First-principles data

- Cu2HgIn3 (space group Pmma, #51): PBEsol, at 300 K with vibrations volume at 300 K with vibrations by PBEsol 20.57 Å³ per atom
- HoIn3 (space group Pm-3m, #221): PBEsol, at 300 K with vibrations volume at 300 K with vibrations by PBEsol 23.88 Å³ per atom; vs measured: volume = 23.91 Å³/atom (diffraction)
- Y2Ru3Si5 (space group Ibam): PBEsol, at 300 K with vibrations volume at 300 K with vibrations by PBEsol 16.09 Å³ per atom
- YPd2Ge2 (space group I4/mmm): PBEsol, at 300 K with vibrations volume at 300 K with vibrations by PBEsol 18.03 Å³ per atom